DFT results

Q: What does revPBE give for Al substituting for C in SiC2N4 [Pn-3m] (1 in 8)?
A: The net spin moment of the cell is 0.941 μB and the largest spin moment on one atom is 0.180 μB.

Q: What does MACE-MPA-0 (machine-learned potential) give for Al3GaO6 [Cm, No. 8]?
A: The volume is 9.9 Å³ per atom.

Q: What does DFT (LDA) give for a (010) film of MgZn2O3 (approx. thickness: 15 Å, orientation: {110} (parent cubic basis))?
A: The ionization energy is 6.51 eV.

Task: estimate the SevenNet-0 (machine-learned potential) result for SnSiC2 [P-4m2, No. 115].
Answer: energy of mixing from SiC and SnC in the F-43m structure 80.14 meV/atom

Task: estimate the DFT-PBEsol result for a (010)-oriented surface of Ga2AlAs3 [Imm2, No. 44] (18.1 Å thick layer).
Answer: surface energy 0.67 J/m²

Q: What does PET-OMAD-S+D3(BJ) (machine-learned potential) give for wurtzite MgTe?
A: The volume is 32.0 Å³ per atom.
Experimentally, it has a volume of 33.00 Å³/atom (diffraction).

Task: estimate the MACE-MPA-0 (machine-learned potential) result for a K_Cs center in CsOs2O6 [I4_1/amd, No. 141] (site fraction 1/4).
Answer: substitution energy 0.18 eV

Task: estimate the DFT-PBEsol result for a (100)-oriented surface of GeSiO4 [Pmn2_1, No. 31] (5.6 Å thick layer).
Answer: electron affinity 5.28 eV

Q: What does rSCAN give for Ti3Ge2Si4 [C222]?
A: The calculated band gap is 0.00 eV.

Q: What does DFT (LDA) give for a sheet of W2HfMoS4Se4 [Pm, No. 6] (2-layer) (remark: doubtful)?
A: The work function is 5.89 eV.

Q: What does BLYP give for HfWN2O2 [C2/m, No. 12]?
A: The electron effective mass is 0.68 electron masses.

Task: estimate the optB88-vdW result for SnGe2N4 [I-42d, No. 122].
Answer: energy of mixing from Sn3N4 and Ge3N4 in the I-43d structure 19.10 meV/atom

Task: estimate the DFT-r2SCAN result for Zr3Ru3V2Si [P-6, No. 174] (remark: doubtful: the cell and its end members may not have kept one structure).
Answer: energy of mixing from ZrRuSi and ZrRuV in the P-62m structure 27.93 meV/atom

Q: What does DFT (LDA) give for a (110)-oriented surface of chalcopyrite CuGaS2 (3.8 Å thick layer) (remark: doubtful: it includes the strain energy of another functional's geometry)?
A: The surface energy is 0.66 J/m².

Task: estimate the PBE+D3(BJ) result for BiSbSTe2 [R3m, No. 160].
Answer: volume 29.4 Å³ per atom

Task: estimate the DFT (LDA) result for a (001)-oriented surface of Ru2Rh [C2/c, No. 15] (8.5 Å thick layer).
Answer: work function 5.43 eV

Task: estimate the DFT-r2SCAN result for a (110)-oriented surface of L10 NiFe (3.5 Å thick layer) (remark: doubtful: it includes the strain energy of another functional's geometry).
Answer: surface energy 2.48 J/m²

Task: estimate the MACE-MPA-0 (machine-learned potential) result for a (100)-oriented surface of SnO2 [I4/m, No. 87] (16.0 Å thick layer).
Answer: surface energy 0.77 J/m²

Q: What does DFT-PBE give for a (010)-oriented surface of monoclinic ZrO2 [P2_1/c, No. 14] (5.2 Å thick layer)?
A: The ionization energy is 3.84 eV.

Task: estimate the MS2 result for a (111)-oriented surface of fcc Ru (13.0 Å thick layer).
Answer: work function 5.03 eV
In the lab, Ru (hcp, P63/mmc) shows a work function of 4.71 eV (298 K).

Task: estimate the DFT-PBEsol result for Na3LiI4 [Pm-3m, No. 221].
Answer: volume 31.2 Å³ per atom

Task: estimate the DFT-PBEsol result for a (001)-oriented surface of TaNi2 [I4/mmm, No. 139] (15.6 Å thick layer).
Answer: work function 5.16 eV

Task: estimate the SevenNet-l3i5 (machine-learned potential) result for AgFeAs [P4/nmm] (remark: doubtful: it relaxed to a cell whose proportions differ from the given one's by over 8%).
Answer: elastic constant C44 12.30 GPa and Poisson's ratio (Hill average) 0.436

Task: estimate the DFT-PBE result for a (11-20)-oriented surface of O3-NaTiO2 (6.0 Å thick layer).
Answer: surface energy 1.08 J/m²